{"compound": "In2AlN2P", "space_group": "Pm", "method": "PET-OMat-S (machine-learned potential)", "formation energy [eV per atom]": -0.19}
{"compound": "hexagonal TaP", "space_group": "P-6m2", "system": "in the unit cell of MoP", "measured": "unstrained TaP (I41md): bulk modulus = 225 GPa (synchrotron XRD in a diamond anvil cell)", "method": "DFT (PBE)", "bulk modulus [GPa]": 293}
{"compound": "cubic GeSi7", "space_group": "P-43m", "system": "(001) plane strained biaxially by -2.4%", "method": "PET-MAD-S 1.6 (machine-learned potential)", "volume [Å³ per atom]": 19.9}
{"compound": "rhombohedral ScB2N3", "space_group": "R-3c", "system": "in the unit cell of AlB2N3", "method": "rev-vdW-DF2", "remark": "without LO-TO splitting", "highest zone-center phonon frequency [cm⁻¹]": 1440}
{"compound": "LiAgClBr", "space_group": "P4/mmm", "system": "-2.4% biaxial strain in the (100) plane", "method": "MACE-MPA-0 (machine-learned potential)", "energy relative to the unstrained cell [meV/atom]": 3.679, "mean in-plane stress, positive in tension [GPa]": -1.121}
{"compound": "VTiO4", "system": "two-dimensional structure, strained +0.8% along both in-plane axes", "method": "DFT (PBE)", "density of states within about 0.2 eV of the Fermi level [states/eV per atom]": 0.584, "spin polarisation near the Fermi level [%]": 99.94, "largest spin moment on one atom [μB]": 0.936}
{"compound": "hexagonal MoWS2Te2", "space_group": "P-6m2", "system": "uniaxial strain ε = -4.5% along [1-100]", "method": "rVV10", "mean transverse strain [%]": 1.069}
{"compound": "orthorhombic NbTa2Si6", "space_group": "C222", "system": "(001) plane strained biaxially by +2.4%", "method": "PET-OMAD-S (machine-learned potential)", "volume [Å³ per atom]": 14.9}
{"compound": "trigonal ScGe2SbSe5", "space_group": "P3m1", "method": "rVV10", "formation energy [eV per atom]": -0.64}
{"compound": "Sc4In3YN8", "space_group": "Pm", "method": "MACE-MPA-0 (machine-learned potential)", "remark": "without LO-TO splitting", "highest zone-center phonon frequency [cm⁻¹]": 587}
{"compound": "orthorhombic PbSnGe2", "space_group": "Pmm2", "method": "DFT (PBEsol)", "volume [Å³ per atom]": 30.1}
{"compound": "monoclinic Mo3NbN4", "space_group": "P2/m", "system": "in the unit cell of HfMo3N4", "method": "DFT (PBE)", "density of states within about 0.2 eV of the Fermi level [states/eV per atom]": 0.502}
{"compound": "tetragonal CuCo2", "space_group": "I4/mcm", "method": "DFT (PBE)", "remark": "doubtful: it includes the strain energy of another functional's geometry", "formation energy [eV per atom]": 0.41}
{"compound": "orthorhombic NbTaTi2B8", "space_group": "Pmmm", "system": "(100) plane strained biaxially by +1.5%", "method": "PET-OMat-S (machine-learned potential)", "energy relative to the unstrained cell [meV/atom]": 7.357, "mean in-plane stress, positive in tension [GPa]": 8.678}
{"compound": "hexagonal ZnTe", "space_group": "P6_3mc", "system": "(0001) plane strained biaxially by +2.4%", "method": "DFT (PBE)", "strain normal to the (0001) plane [%]": -1.160}
{"compound": "hcp Ni", "space_group": "P63/mmc", "system": "-2.4% biaxial strain in the (11-20) plane", "measured": "unstrained Ni (Fm-3m): saturation moment per atom = 0.604 μB (extrapolated to 0 K)", "method": "DFT (PBE)", "net magnetic moment [μB per atom]": 0.63}